Computed values

HfMgSc₁₄ (space group P4/mmm), neutral scandium-site vacancy (site 4 of 5), 32-atom cell by DFT-PBEsol → density of states N(E) averaged over approximately E_F ± 0.4 eV 1.707 states/eV per atom
ordered Hf₁.₅Zr₀.₅Se₃ (space group R3̄) by PET-MAD-S 1.6 (machine-learned potential) → bulk modulus K 70 GPa
CaLa2CSn (space group P2/m), Ga substituting for Sn, 1 in 6 by DFT (LDA) (remark: doubtful: it includes the strain energy of another functional's geometry) → substitution energy E_sub 1.42 eV
CaCo₄Sn₆ (space group I4̄2m) by PET-OMat-S (machine-learned potential) → modulus of rigidity (Hill average) 50.79 GPa, E_VRH 129.6 GPa, elastic modulus C11 177.8 GPa, elastic modulus C12 42.80 GPa, elastic modulus C13 58.71 GPa, elastic modulus C33 190.7 GPa
AlAs₃BGa(100) surface (space group Imm2), 11.3 Å film by DFT-r2SCAN → calculated smallest valence-to-conduction band gap at the same k-point 0.920 eV
GeSbV₆ (space group Pm3̄), phosphorus dopant on an antimony site, 1 in 4 by DFT (LDA) → density of states N(E) averaged over approximately E_F ± 0.4 eV 1.148 states/eV per atom
Pb2GeBr6 (space group P-31m), sheet, 1 layer by SG4 → calculated bandgap 2.49 eV
Ag₄Cu₅, film with its surfaces parallel to the (001) planes, about 12 Å thick ({531} on the underlying cubic axes), with Pt for the outermost Ag by DFT-PBEsol → density of states N(E) averaged over approximately E_F ± 0.2 eV 0.339 states/eV per atom
AuCuSr₂(010) surface (space group P2₁/m), 8.9 Å film by DFT-PBEsol → density of states N(E) averaged over approximately E_F ± 0.2 eV 0.499 states/eV per atom
Sr3PbO5 (space group P-43m) by MACE-MPA-0 (machine-learned potential) → formation energy per atom -2.24 eV per atom
O₆SnSr₂Ti (space group Fm3̄m) by MACE-MPA-0+D3(BJ) (machine-learned potential) → formation energy per atom -2.94 eV per atom
rubidium calcium trichloride(112̄0) surface (space group R3c), 11.3 Å film by DFT-HSE06 → surface energy γ 0.25 J m⁻²
Ga₄GeSb₂Te (space group I4̄2m), tin dopant on an antimony site, 1 in 10 by PET-MAD-S 1.6+D3(BJ) (machine-learned potential) → substitution energy E_sub 0.76 eV
SrSi2-type barium silicide, niobium dopant on a silicon site, 1 in 16 by DFT-HSE06 (remark: doubtful: it includes the strain energy of another functional's geometry) → substitution energy E_sub 1.82 eV
BFe₂Mn (space group I4̄) by PET-OMat-S (machine-learned potential) → formation energy per atom -0.21 eV per atom
Zr2Pt2Ga (space group C2/c), (100) surface, 8.8 Å film by HSEsol → density of states N(E) averaged over approximately E_F ± 0.2 eV 0.456 states/eV per atom
AlAs₃Ga₃P (space group Pmm2), neutral gallium-on-phosphorus antisite defect, 32-atom cell by mBEEF (remark: doubtful) → M_tot per cell 0.295 Bohr magnetons, largest on-site spin moment 0.050 Bohr magnetons
CoHfSi₂(001) surface (space group Cmcm), 7.8 Å film by DFT (LDA) (remark: doubtful: it includes the strain energy of another functional's geometry) → surface energy γ 1.93 J m⁻²
cadmium metastannate(010) surface (space group P2₁/m), 6.5 Å film by HSEsol → calculated bandgap 2.48 eV; vs experiment: bulk CdSnO3 (Pnma): band gap = 3.0 eV (powder)
ScZrS3 (space group P-6c2) by SevenNet-0 (machine-learned potential) → elastic modulus C44 27.92 GPa, highest zone-center phonon frequency of the computed cell 345.4 cm⁻¹, Poisson's ratio (Voigt–Reuss–Hill average) 0.201, speed of sound (longitudinal, polycrystalline) 4.451 km s⁻¹, polycrystalline shear wave velocity 2.723 km s⁻¹, Debye temperature derived from elastic moduli 318.3 K
molybdenum(IV) telluride (space group P6̄m2), freestanding sheet, 1 layer by GLLB-SC → conduction-band effective mass 0.51 mₑ
GeRu₄SnTi₂ (space group P4/mmm) by PET-MAD-S 1.6 (machine-learned potential) → enthalpy of mixing ΔH_mix from the Fm3̄m end members TiRu₂Ge and TiRu₂Sn 8.016 meV atom⁻¹
AsAu₂O₈P (space group P4̄) by vdW-DF → V/N 13.9 A^3/atom
C₂Se₂Ti₃Zr (space group P3m1), neutral titanium-site vacancy (site 2 of 3), 32-atom cell, from the pure elements by DFT-HSE06 (remark: doubtful: it includes the strain energy of another functional's geometry) → defect formation enthalpy ΔH_f 4.42 eV
Ga5Al2As5Sb2 (space group P1), neutral Al-on-As antisite (site 1 of 5), 28-atom cell by DFT-HSE06 → calculated largest eigenvalue gap in the neighborhood of the Fermi level 0.797 eV, calculated ε(lowest unoccupied) − ε(highest occupied) 0.000 eV
Br₂Li₅N(010) surface (space group Immm), 9.0 Å film by DFT-r2SCAN (remark: doubtful: it includes the strain energy of another functional's geometry) → surface energy γ 0.43 J m⁻²
BaSrAg2Te2F2 (space group P4mm) by HISS+SOC → calculated largest eigenvalue gap in the neighborhood of the Fermi level 2.398 eV, calculated ε(lowest unoccupied) − ε(highest occupied) 2.398 eV
Cd2GeSe4 (space group I-4), neutral O interstitial, 35-atom cell, from the pure elements by DFT-PBEsol → defect formation enthalpy ΔH_f -0.55 eV
Ni₃PtSc₄ (space group R3̄m) by DFT-PBEsol → density of states N(E) averaged over approximately E_F ± 0.2 eV 0.665 states/eV per atom, modulus of rigidity (Hill average) 48.90 GPa, E_VRH 130.0 GPa, elastic modulus C11 195.1 GPa, elastic modulus C12 96.98 GPa, elastic modulus C13 89.57 GPa
Nb3Al2C (space group P4132), (001) surface, 3.5 Å film by MVS (remark: doubtful) → WF 3.90 eV
B₄Ta₃ (space group Immm), indium dopant on a tantalum site (7-fold site), 1 in 15 by BEEF-vdW (remark: doubtful: it includes the strain energy of another functional's geometry) → substitution energy E_sub 4.55 eV
hexagonal indium mononitride, sodium dopant on an indium site, 1 in 24 by DFT-r2SCAN → M_tot per cell 2 Bohr magnetons, largest on-site spin moment 0.370 Bohr magnetons